Calculated properties

## Ag3FeV2O8 [C2/c]
r2SCAN+U results
electron mass parallel to the a-axis: 2.3 mₑ
me*[010]: 7.3 mₑ

## C6H15Cl3N3Sc [P21/m]
r2SCAN+rVV10 results
average volume of nitrogen atoms by Bader partitioning: 9.4 Å3
average volume of hydrogen atoms by Bader partitioning: 6.7 Å3
average volume of scandium atoms by Bader partitioning: 9.8 Å3
average volume of carbon atoms by Bader partitioning: 8.2 Å3
average volume of chlorine atoms by Bader partitioning: 36.3 Å3

## AgPbInF6 [P42nm]
r2SCAN results
formation energy per atom: -2.34 eV/atom

## Tl2CaMnCl6 [R-3]
r2SCAN+U+rVV10 results
electron effective mass in the ab plane: 0.92 mₑ
conduction-band effective mass along c: 0.55 mₑ

## Hg2SnF6 [P-1]
r2SCAN+rVV10 results
Hg 5d electron count per atom (filled states): 9.9
occupied Hg 5d band center relative to the valence band maximum: -4.52 eV
Sn 5s electron count per atom (filled states): 0.5
occupied Sn 5s band center relative to the valence band maximum: -7.41 eV
Sn 5p electron count per atom (filled states): 0.7
occupied Sn 5p band center relative to the valence band maximum: -4.80 eV

## PbTa2V2O11 [R-3m]
HSE06 results
calculated energy gap: 4.14 eV
experiment: PbTa2V2O11 (Cm): band gap 2.24 eV (powder, UV-vis diffuse reflectance)

## V2Mo [C2/m]
r2SCAN results
absorptive part of the interband relative permittivity at 0.5 eV: 77
absorptive part of the interband relative permittivity at 0.75 eV: 40
absorptive part of the interband relative permittivity at 1 eV: 30
absorptive part of the interband relative permittivity at 1.25 eV: 29
absorptive part of the interband relative permittivity at 1.5 eV: 29
absorptive part of the interband relative permittivity at 2 eV: 28

## NiPt2Ge3 [C2/m]
r2SCAN results
Ni 3d electron count per atom (filled states): 8.9
occupied Ni 3d band center relative to the Fermi level: -2.31 eV
Pt 5d electron count per atom (filled states): 8.9
occupied Pt 5d band center relative to the Fermi level: -4.29 eV
Ge 4s electron count per atom (filled states): 1.5
occupied Ge 4s band center relative to the Fermi level: -9.13 eV

## Ca3GaAs3 [Cmce]
r2SCAN+rVV10 results
occupied As 4p band center relative to the valence band maximum: -1.83 eV

## Sb6O13 [P21/m]
r2SCAN results
hole effective mass along b: 2.4 mₑ
hole effective mass along a: 7.4 mₑ

## V6WRu [Amm2]
r2SCAN results
average V Bader charge: 0.47 e
average W Bader charge: -1.16 e
average Ru Bader charge: -1.66 e

## thallium jarosite (TlFe3(SO4)2(OH)6)
r2SCAN+U results
net spin moment: 0.19 μB/atom

## Y4CSe3 [I4/mmm]
r2SCAN results
shear modulus G: 55.8 GPa
Young's modulus: 138 GPa
lateral contraction ratio ν: 0.23
calculated density: 5.60 g/cc
B: 85.4 GPa
A^U: 0.69

## TiMnIr2 [Fm-3m]
r2SCAN results
average Ti Bader charge: 1.62 e
average Mn Bader charge: 0.90 e
average Ir Bader charge: -1.26 e

## Sc4RhCu2Al [R-3m]
r2SCAN results
remark: metallic, and in good metals electrons carry most of the heat
B/G: 2.30
longitudinal sound velocity: 5.56 km s⁻¹
transverse wave speed cT: 2.92 km s⁻¹
vm: 3.26 km s⁻¹
T_Debye: 374 K
minimum lattice thermal conductivity κ_min: 0.94 W/m·K

## CsAuSe3 [C2/c]
r2SCAN+rVV10 shifted to the HSE06 gap results
n(0): 2.63
high-frequency dielectric constant ε∞: 6.89
589 nm refractive index: 3.17
zero-frequency electronic birefringence Δn(0): 0.381
double refraction for 589 nm light: 0.673
direct absorption onset at α = 1 μm⁻¹: 2.09 eV

## Sc4GeSiN2 [P-6m2]
r2SCAN results
bulk modulus K: 133 GPa

## La3ScAl2O9 [P-3m1]
r2SCAN results
band gap pressure coefficient: 10.4 meV/GPa
calculated change in band gap per unit volumetric strain: -2.01 eV
calculated direct band gap deformation potential ∂Eg,dir/∂ln V: -0.92 eV
B: 194 GPa

## La2Pd6AlB [R-3m]
r2SCAN results
avg. Im ε_inter for λ from 800 to 2500 nm: 36

## La2Cu2O5 [P42/m]
HSE06 results
calculated minimum vertical gap between the valence and conduction bands: 3.11 eV

## MgZr2O5 [Cmcm]
r2SCAN with spin–orbit coupling results
hole-band spin splitting: 0.00 meV
α (VB spin splitting): 0.00 eV Å
spin splitting ΔCB: 0.00 meV
spin-splitting parameter α of the conduction band: 0.00 eV Å

## CaPd3O6 [Cmmm]
r2SCAN results
formation energy per atom: -1.16 eV/atom

## SrCu6P2 [P4/mmm]
r2SCAN results
CIELAB lightness L*: 74
CIELAB a* (+ red, − green): 2
yellowness (b*): 8
CIELAB chroma C*: 8

## Rb3CeBr6 [P21/c]
HSE06 results
magnitude of the largest Ce magnetic moment within atomic spheres: 0.99 Bohr magnetons